Calculated properties

Compound, Space group, Case, Functional, Remark, Result, experimental value
InPd, Pm-3m, -3% uniaxial strain along [110], DFT-LDA, -, mean density of states in a window of roughly ±0.2 eV centred on E_F 0.353 states/eV per atom; mean carrier speed at the Fermi energy 10.20 10⁵ m/s, -
AlBa4Sn3, Pmm2, +1.2% biaxial strain in the (001) plane, DFT (PBE), -, mean density of states in a window of roughly ±0.2 eV centred on E_F 0.559 states/eV per atom; strain energy E_s 1.714 meV/atom; avg. in-plane stress (+ = tension) 0.644 GPa, -
Pt2Si, P-62m, +2.4% biaxial strain in the (0001) plane, DFT (PBEsol), -, mean density of states in a window of roughly ±0.2 eV centred on E_F 0.193 states/eV per atom; strain energy E_s 8.783 meV/atom; avg. in-plane stress (+ = tension) 4.234 GPa, -
GePbSi4, P3m1, -, DFT (PBE), doubtful, mean density of states in a window of roughly ±0.2 eV centred on E_F 0.123 states/eV per atom, -
LuO3V, Pm-3m, on the lattice of LaVO3, TPSS, -, mean density of states in a window of roughly ±0.2 eV centred on E_F 0.680 states/eV per atom; spin polarisation in the vicinity of the Fermi level 91.93 %, -
HfN3TiZr, P3m1, "+2.25% biaxial strain in the (0001) plane, other dimensions held", r2SCAN+rVV10, -, mean density of states in a window of roughly ±0.2 eV centred on E_F 0.355 states/eV per atom, -
MnSe2Zn, P-6m2, -, DFT (PBEsol), doubtful, mean density of states in a window of roughly ±0.2 eV centred on E_F 0.191 states/eV per atom; spin polarisation in the vicinity of the Fermi level 6.80 %, -
AsBiNiRh, P3m1, -, SCAN, -, mean density of states in a window of roughly ±0.2 eV centred on E_F 0.624 states/eV per atom; mean carrier speed at the Fermi energy 5.298 10⁵ m/s, -
SrCdSn2, Amm2, on the lattice of CaCdSn2, DFT (PBEsol), -, mean density of states in a window of roughly ±0.2 eV centred on E_F 0.374 states/eV per atom; mean carrier speed at the Fermi energy 6.815 10⁵ m/s, -
NbP, P6_3/mmc, started as wurtzite, AM05, doubtful, mean density of states in a window of roughly ±0.2 eV centred on E_F 0.493 states/eV per atom; mean carrier speed at the Fermi energy 4.342 10⁵ m/s, -
B1 CNb, -, -, DFT (PBE), -, mean density of states in a window of roughly ±0.2 eV centred on E_F 0.373 states/eV per atom; mean carrier speed at the Fermi energy 8.007 10⁵ m/s; G_H 201.3 GPa; Hill-averaged Young's modulus 494.0 GPa; elastic tensor component C11 661.6 GPa; elastic tensor component C12 121.9 GPa, "shear modulus 198 GPa (room-temperature experiment of Brown et al. 1966), Young's modulus 580 GPa, C11 620 GPa (rock salt, single crystal), C12 200 GPa (rock salt, single crystal)"
CrReS6, P4/m, at 10 GPa, r2SCAN meta-GGA, -, mean density of states in a window of roughly ±0.2 eV centred on E_F 0.394 states/eV per atom, -